crystal	space group	case	functional	min. Eg^dir (G0W0, r2SCAN start) [eV]	energy difference between the lowest direct and fundamental quasiparticle gaps (G₀W₀, r²SCAN starting point) [eV]	lab value
Ag2 Ba1 S4 Si1	#23	start: r²SCAN	G0W0@r2SCAN	2.63	0.47	Ag2 Ba1 S4 Si1 (I-42m): smallest direct gap 2.7 eV (powder, diffuse reflectance)
LiNbO3-type ZnSnO3	R3c	start: r²SCAN	G0W0@r2SCAN	3.64	0.00	band gap 3.4 eV
AcNbO4	I41/a	-	G0W0@r2SCAN	6.71	0.01	-
MgIn2Se2S2	R-3m	start: r²SCAN	G0W0@r2SCAN	2.59	0.02	-